Pt5Se8Te2 (P3m1) by rMS-RPBEl → N(E) within ~0.4 eV of E_F 0.296 states/eV per atom
Lu₃ZrRu₄ intermetallic (C2/m, No. 12) by r2SCAN → formation energy per atom -0.56 eV per atom
CsNaBr₂ (cesium sodium bromide) (P4/nmm, No. 129), lattice parameters set to CsAgBr₂ values by HSE12s → theoretical E_g^dir 5.471 eV
ReSTe (P6₃mc, No. 186) by rev-vdW-DF2 → cell volume per atom 20.7 Å3/atom; vs experiment: ReSTe (F-43m): volume 21.19 Å³/atom (diffraction)
C₈H₂₈F₆N₂O₄V₂ (P1̄, No. 2), under 1 GPa by PET-OMat-S+D3(BJ) (machine-learned potential) → lowest zone-centre optic mode frequency (negative when imaginary) 39.94 cm^-1
antiperovskite SnBa₃O (Pm3̄m, No. 221), (110) biaxial strain, ε = +2.4% by LDA → theoretical electronic band gap 0.00 eV
Al₃Cu₂CoZrScLi (Pm, No. 6) by PBEsol → N(E) within ~0.2 eV of E_F 0.764 states/eV per atom
La2NiHfO6 (R-3) by r2SCAN (remark: not the ground state) → magnetic moment 0.20 μ_B/atom